DFT results

Within r2SCAN, rhombohedral Ga4AlN2As3 (space group R3m, #160) (under uniaxial strain of +2% in the [1-100] direction, other dimensions fixed) is found to have a nearest-neighbor distance averaged over all atoms of 2.174 Å, a smallest first-neighbour distance of arsenic of 2.352 Å and a longest As bond length in the first coordination shell of 2.451 Å.

monoclinic AlTa2W5 (space group Pm, #6) was studied in r2SCAN+SOC (remark: doubtful: it includes the strain energy of another functional's geometry), where its formation energy per atom equals -0.02 eV atom⁻¹.

Within PBEsol, rhombohedral Fe3Ni5 (space group R-3m, #166) (-0.8% equibiaxial strain in (0001)) is found to have a net magnetic moment μ of 1.31 Bohr magnetons per atom.

monoclinic SnGeSSe (space group Pm, #6) (strained +2.25% in shear between [100] and [001]) was studied in r2SCAN+rVV10, where its calculated minimum vertical band gap equals 0.711 eV.

high cristobalite (SiO2) (uniaxial strain ε = +4.5% along [111]) was studied in MACE-MPA-0 (machine-learned potential), where its V/N equals 17.7 Å³/atom. When unstrained SiO2 (Fd-3m) is measured, the volume is 15.04 Å³/atom (diffraction).

Within MACE-MPA-0 (machine-learned potential), cubic WNiCoCu (space group F-43m, #216) (remark: without LO-TO splitting) is found to have a maximum zone-center phonon frequency (no LO-TO splitting) of 221 cm^-1.

Within PET-OMAD-S (machine-learned potential), rhombohedral PtAuSn6 (space group R-3, #148) is found to have a single-crystal elastic constant C11 of 89.92 GPa, a single-crystal elastic constant C12 of 69.86 GPa, a single-crystal elastic constant C13 of 61.53 GPa, a single-crystal elastic constant C33 of 57.73 GPa and a single-crystal elastic constant C44 of 4.10 GPa.

NaAlSiO4 (space group I-4) (on the lattice of AgAlSiO4) was studied in HSE06, where its calculated bandgap equals 6.61 eV.

Ag2CdSiS2Se2 (space group C2) (-1.6% biaxial strain in the (001) plane) was studied in r2SCAN, where its V/N equals 23.5 Å³/atom.

tetragonal Nb3Au2 (space group I4/mmm, #139) (+1% equibiaxial strain in (001)) was studied in r2SCAN, where its V/N equals 17.9 Å³/atom. As measured, unstrained Nb3Au2 (I4/mmm) has a volume of 17.34 Å³/atom (diffraction).

Within PBEsol, monoclinic BeCdHgS3 (space group Cm, #8) is found to have a calculated minimum vertical band gap of 1.064 eV.

monoclinic SrCa2Te3 (space group C2/m, #12) (C2/m ordering) was studied in HSE06, where its crystallographic density D_x equals 4.460 g/cm^3, its nearest-neighbor distance averaged over all atoms equals 3.211 Å, its cell parameter a equals 7.948 Å, its unit-cell edge length b equals 13.77 Å, its lattice constant c equals 7.948 Å and its conventional-cell β equals 109.5 °.

Sc3Pt2Ga (space group Immm) (-0.5% biaxial strain in the (010) plane) was studied in PBEsol, where its V/N equals 18.2 Å³/atom.

Within PBEsol, monoclinic AuInGeSe2S2 (space group C2, #5) (uniaxial strain ε = -1.6% along [100]) is found to have a hole eff. mass (directional harmonic avg.) of 0.183 mₑ, a strain-induced change in total energy of 1.767 meV/atom and an applied uniaxial stress (σ > 0 for tension) of -1.447 GPa.

Within PBEsol, orthorhombic LaSm5IrSe2 (space group Amm2, #38) is found to have a net magnetic moment μ of 3.62 Bohr magnetons per atom.

Within PBEsol, tetragonal SrCu2O2 (space group I4_1/amd, #141) (+2% equibiaxial strain in (100)) (remark: doubtful: two programs disagree under PBEsol) is found to have an electron band mass of 0.52 mₑ.

triclinic C4H4TlI3N2 (space group P-1, #2) was studied in r2SCAN+D3(BJ), where its calculated bandgap equals 2.15 eV.

Within r2SCAN, Co4NiPt4Cu (space group Cm) is found to have a V/N of 12.9 Å³/atom.

hexagonal Mg4IrPtIn2 (space group P-6m2, #187) was studied in MACE-MPA-0 (machine-learned potential), where its V/N equals 20.0 Å³/atom.

Within r2SCAN, monoclinic LaAlTiO5 (space group C2/c, #15) is found to have a formation energy per atom of -3.49 eV atom⁻¹.

Within LDA, cubic Ru6PtPd (space group Fm-3m, #225) is found to have a formation energy per atom of 0.14 eV atom⁻¹.

hexagonal Zr4HfSiN2 (space group P-6m2, #187) (-1.2% equibiaxial strain in (0001)) was studied in r2SCAN+SOC, where its density of states N(E) averaged over approximately E_F ± 0.2 eV equals 0.547 states/eV per atom, its strain-induced change in total energy equals 4.597 meV/atom and its mean in-plane stress (negative in compression) equals -3.724 GPa.

SrY3Mg4 (space group P4/mmm) (on the lattice of SrCa3Mg4) was studied in PBEsol, where its calculated bandgap equals 0.00 eV.

cubic USi3 (space group Pm-3m, #221) (+1% equibiaxial strain in (001)) was studied in r2SCAN, where its crystallographic density D_x equals 8.205 g/cm^3, its nearest-neighbor distance averaged over all atoms equals 2.839 Å, its smallest first-neighbour distance of uranium equals 2.839 Å, its longest U bond length in the first coordination shell equals 2.862 Å and its out-of-plane strain ε_⊥ for the (001) orientation equals -0.623 %. In the lab, unstrained USi3 (Pm-3m) shows a density of 8.12 g/cm³ (X-ray).

Within PBEsol, monoclinic Cs4MgCdPb2 (space group C2/m, #12) is found to have a V/N of 45.8 Å³/atom.

Within r2SCAN, rhombohedral MgLa2CrO6 (space group R-3, #148) (-1.6% equibiaxial strain in (0001)) is found to have a power reflection coefficient at 589 nm of 15.50 %, a n(589 nm) of 2.276, a 589 nm extinction coefficient of 0.206, a n(193 nm) of 2.409 and a 193 nm extinction coefficient of 1.262.

hexagonal Nb4Cu3 (space group P6/mmm, #191) was studied in PET-MAD-S 1.6 (machine-learned potential), where its formation energy per atom equals 0.03 eV atom⁻¹.

Within HSE06, trigonal CsInMo2O8 (space group P-3m1, #164) (uniaxial strain ε = +1.2% along [11-20]) is found to have a mean lateral strain ε_lat of -0.371 %.

monoclinic GaAl2P3 (space group Cc, #9) (uniaxial strain ε = -1% along [100]) was studied in EV93, where its calculated bandgap equals 2.02 eV.

Ir2ZnAl (space group P42/mmc) was studied in r2SCAN, where its crystallographic density D_x equals 14.67 g/cm^3, its nearest-neighbor distance averaged over all atoms equals 2.589 Å, its cell parameter a equals 6.002 Å and its lattice constant c equals 5.993 Å.

Within PBEsol, tetragonal Ag2Ir5 (space group I4/mmm, #139) (fixed Ag2Cu5 cell) is found to have a density of states N(E) averaged over approximately E_F ± 0.2 eV of 0.746 states/eV per atom.

Within rMS-RPBEl, RbSc2TlSe4 (space group P-6m2) is found to have a hole eff. mass (directional harmonic avg.) of 0.660 mₑ.